DFT results

Crystal & Symmetry & Functional & Result & experiment \\
\hline
CsAg₅Te₃ & P4₂/mnm & HSEsol & calculated direct gap Eg^dir 0.53 eV; volumetric mass density 7.27 g/cm^3; formation energy ΔEcp relative to the most competing phases -9 meV/atom & - \\
YNiSb & F-43m & HSE06 & calculated direct gap Eg^dir 1.50 eV; calculated band gap including spin-orbit coupling 0.38 eV & - \\
Al₄Ge₃SiSe₄ & Pm & HSE06 & calculated direct gap Eg^dir 1.31 eV; calculated band gap including spin-orbit coupling 1.18 eV & - \\
aluminium antimonate (AlSbO₄) & P-42₁m & HSE06 & calculated direct gap Eg^dir 3.72 eV & - \\
La₃O₄ & P-3m1 & r2SCAN & calculated direct gap Eg^dir 0.52 eV & - \\
ordered Ge₀.₂₅Si₀.₇₅ & C2/m & r2SCAN & calculated direct gap Eg^dir 0.84 eV & - \\
MgAl2SiN4 & Pmn21 & HSE06 & calculated direct gap Eg^dir 5.81 eV; volumetric mass density 3.22 g/cm^3; formation energy ΔEcp relative to the most competing phases 4 meV/atom & - \\
Sc2SeS2 & C2/c & HSE06 & calculated direct gap Eg^dir 2.44 eV & - \\
CdInSbTe & R3m & HSE06 & calculated direct gap Eg^dir 0.82 eV & - \\
Cd₅InSb₂As₃ & Cc & HSE06+D3 & calculated direct gap Eg^dir 0.46 eV; volumetric mass density 6.97 g/cm^3; formation energy ΔEcp relative to the most competing phases 27 meV/atom & - \\
BaIr₂O₅ & P-1 & r2SCAN & calculated direct gap Eg^dir 0.30 eV & - \\
Mg₄HfN₄ & Pnnm & r2SCAN & calculated direct gap Eg^dir 2.80 eV & - \\
SOCl2 & P21/c & HSE06+D3 & calculated direct gap Eg^dir 5.12 eV; volumetric mass density 2.00 g/cm^3; formation energy ΔEcp relative to the most competing phases 7 meV/atom & - \\
CuFeRh₂O₅ & P6₃/mmc & r2SCAN+U & calculated direct gap Eg^dir 0.77 eV & - \\
Zn2GaAsN4 & I-42m & HSE06 & calculated direct gap Eg^dir 2.62 eV & - \\
Ba₃MgMn₆Cu₂As₆Te₂ & Imm2 & HSEsol & calculated direct gap Eg^dir 0.48 eV; calculated band gap including spin-orbit coupling 0.48 eV; volumetric mass density 5.68 g/cm^3; formation energy ΔEcp relative to the most competing phases 19 meV/atom & - \\
HgTeS₃ & P3₁ & r2SCAN & calculated direct gap Eg^dir 1.29 eV & - \\
Mn3ReO8 & P-3m1 & HSE06 & calculated direct gap Eg^dir 0.96 eV & - \\
ScOsO4 & P21/c & HSE06 & calculated direct gap Eg^dir 2.21 eV & - \\
ScAsO4 & P2/c & r2SCAN & calculated direct gap Eg^dir 3.81 eV & - \\
LiCrTe₂ & Fd-3m & HSE06 & calculated direct gap Eg^dir 1.09 eV & - \\
Zr₂MoO₆ & P-1 & r2SCAN+U & calculated direct gap Eg^dir 1.52 eV & - \\
C42H22O2N6S8 & P-1 & rev-vdW-DF2 & calculated direct gap Eg^dir 0.81 eV & - \\
Co₂O(AsO₄) & C2/c & HSE06 & calculated direct gap Eg^dir 2.37 eV & - \\
BiMnO3 & P21/m & r2SCAN+U & calculated direct gap Eg^dir 1.73 eV & BiMnO3 (monoclinic distorted perovskite, C2/c): band gap = 0.9 eV (powder, soft X-ray emission and absorption) \\
YCuTeS & P2₁/c & HSE06 & calculated direct gap Eg^dir 1.15 eV; calculated band gap including spin-orbit coupling 0.99 eV & - \\
manganese thiochromite (MnCr₂S₄) & C2/m & HSE06 & calculated direct gap Eg^dir 1.94 eV & - \\
GaSiSb & I4₁md & r2SCAN+rVV10 & calculated direct gap Eg^dir 0.29 eV & - \\
ZnNbF₆ & P-1 & r2SCAN & calculated direct gap Eg^dir 2.85 eV & - \\
BiGeNbSe6 & P1 & r2SCAN+rVV10 & calculated direct gap Eg^dir 0.09 eV & - \\
Si₃P₄ & P-3m1 & r2SCAN+rVV10 & calculated direct gap Eg^dir 0.69 eV & - \\
α-PbO2-type germanium oxide & Pbcn & r2SCAN & calculated direct gap Eg^dir 2.81 eV & GeO2 (rutile, P42/mnm): band gap = 4.68 eV \\